Computed values

crystal  symmetry  system  method  remark  computed E<sub>gap</sub> [eV]  measured
BaLaNaS3  Cmcm  -  B3LYP  -  3.44  -
rhombohedral Sn<sub>6</sub>AuCu<sub>3</sub>  R-3m, #166  [0001] axis strained uniaxially by -2%  r²SCAN  -  0.00  -
orthorhombic sulfur dioxide (SO<sub>2</sub>)  Aea2, #41  at 1 GPa  evGW@r2SCAN  -  7.51  -
chalcopyrite silver gallium sulfide  I-42d, #122  (100) in-plane biaxial strain of +1.6%  PBEsol  -  0.91  unstrained AgGaS2 (I-42d): band gap = 2.56 eV
rhombohedral AgCoY<sub>2</sub>O<sub>6</sub>  R-3, #148  lattice parameters set to Y<sub>2</sub>CoCuO<sub>6</sub> values  HSE06  doubtful  1.71  -
trigonal Ti<sub>2</sub>Sn<sub>2</sub>S<sub>3</sub>Te<sub>5</sub>  P3m1, #156  -  HSE12s+SOC  -  0.00  -
triclinic C<sub>4</sub>H<sub>6</sub>N<sub>4</sub>O<sub>3</sub>Se<sub>2</sub>  P-1, #2  at 1 GPa  HSE06+D3  -  4.22  -
epsilon-molybdenum trioxide  -  +3% strain along [100], no Poisson relaxation  HSE06  -  3.76  unstrained MoO3 (orthorhombic alpha-MoO3, Pnma): band gap = 3.2 eV